Calculated properties

With DFT-PBEsol, we obtain for Cs4SnPb3Br12 in Im-3m a mean electron effective mass of 0.17 m_e.

With DFT (LDA), we obtain for heazlewoodite (nickel subsulfide) (-2.4% strain applied along the [112̄0] axis) a density of states within about 0.2 eV of the Fermi level of 0.380 states/eV per atom.

Calculations on hexagonal AsB₂N in P6̄m2 (with the lattice vectors of B₂NP) with r²SCAN+rVV10 yield a density of states within about 0.2 eV of the Fermi level of 0.009 states/eV per atom.

With DFT (LDA), we obtain for tetragonal Al₂O₆SrZr in I4̄2m (at 2.5 GPa) a volume of 9.7 Å³/atom.

With PET-MAD-S 1.6+D3(BJ) (machine-learned potential), we obtain for trigonal Mo₂S₃Se in P3m1 (+3.6% strain applied along the [11̄00] axis) a volume of 18.9 Å³/atom.

With DFT-PBEsol, we obtain for trigonal Mo₂N₃Ta in P3̄m1 (ε_biax = +1.5% in the (101̄0) plane) a density of states within about 0.4 eV of the Fermi level of 0.427 states/eV per atom, an energy relative to the unstrained cell of 9.924 meV/atom and a mean in-plane stress, positive in tension of 10.54 GPa.

With PET-OMat-S (machine-learned potential), we obtain for B20 ruthenium monosilicide (at 3 GPa) a volume of 13.1 Å³/atom.

Calculations on rhombohedral Cu₄NaSb₂ in R3̄m with DFT (r2SCAN) yield a formation energy of -0.12 eV/atom.

With DFT-PBEsol, we obtain for orthorhombic MoNbSi₄TiV in Pmm2 (ε_biax = +1.2% in the (010) plane) a lattice constant a of 3.122 Å, a lattice constant b of 7.767 Å, a lattice constant c of 4.811 Å, a density of 5.693 g/cm³, a mean distance to the nearest neighbour of 2.552 Å and a shortest distance from Si to its first shell of neighbours of 2.509 Å.

With MACE-MPA-0 (machine-learned potential), we obtain for 8H-zinc sulfide in P6₃mc (ε_biax = -3% in the (0001) plane) a volume of 19.4 Å³/atom. Measurements on unstrained ZnS (8-layer polytype, P63mc) find a volume of 19.71 Å³/atom (diffraction).

Calculations on cubic AgCoCuSn in F4̄3m with DFT-PBEsol yield a formation energy of 0.17 eV/atom.

Calculations on rhombohedral Ba₃Cr₂O₈ (barium chromate(V)) in R3̄m with SevenNet-l3i5 (machine-learned potential) yield a volume of 16.4 Å³/atom. When it is measured, the volume is 15.68 Å³/atom (296 K, diffraction).

With DFT-PBE, we obtain for monoclinic HfNb₂O₈Zr in C2/m a mean distance from the Nb site to its 6 nearest neighbours of 2.072 Å.

Calculations on orthorhombic FeMnNiPt in Pmmm (+1.6% strain applied along the [100] axis) with DFT-PBE yield a longest distance from Mn to its first shell of neighbours of 2.657 Å and a mean transverse strain of -0.712 %.

With DFT-PBEsol, we obtain for tetragonal Ba₂O₆PbSn in P4/mmm a lattice constant a of 5.959 Å, a lattice constant c of 4.213 Å, a density of 7.732 g/cm³, a mean distance to the nearest neighbour of 2.255 Å, a shortest distance from O to its first shell of neighbours of 2.055 Å and a longest distance from O to its first shell of neighbours of 2.158 Å.

Calculations on monoclinic Mo₂Se₇TeW₂ in Pm (ε_biax = -2% in the (001) plane) with PBE+D3(BJ) yield an energy relative to the unstrained cell of 11.66 meV/atom and a mean in-plane stress, positive in tension of -4.643 GPa.

With DFT-PBEsol, we obtain for monoclinic STeZn₂ in Cm a calculated smallest direct gap of 1.363 eV.

With CHGNet 0.3.0 (machine-learned potential), we obtain for bcc tantalum (ε_biax = -2% in the (001) plane) a volume of 18.2 Å³/atom. Experiment gives unstrained Ta (Im-3m) a volume of 18.01 Å³/atom (diffraction).

Calculations on rhombohedral Cr₃O₆Ti in R3 with DFT (r2SCAN) yield a net magnetic moment of 0.40 μB/atom.

Calculations on tetragonal CdTi in P4/nmm with WC yield a density of states within about 0.2 eV of the Fermi level of 0.607 states/eV per atom.

With PBE+SOC, we obtain for LaRhGe3 in I4mm a density of states within about 0.2 eV of the Fermi level of 0.327 states/eV per atom.

With DFT (r2SCAN), we obtain for a nanosheet of ZrTe₂ (zirconium ditelluride) (with the lattice vectors of TiTe₂) a lowest optical phonon at the zone centre (negative if imaginary) of 97.95 cm⁻¹.

With MACE-MPA-0 (machine-learned potential), we obtain for cubic CNNi₈ in Fm3̄m a longitudinal speed of sound in a polycrystal of 6.298 km/s, a transverse speed of sound in a polycrystal of 3.189 km/s and an elastic Debye temperature of 491.1 K.

With PBE0@PBE, we obtain for a nanosheet of Ge₃O₉Sb₂ (in-plane uniaxial ε = +1.5%, ⊥ shortest lattice translation) an electron affinity of 1.44 eV.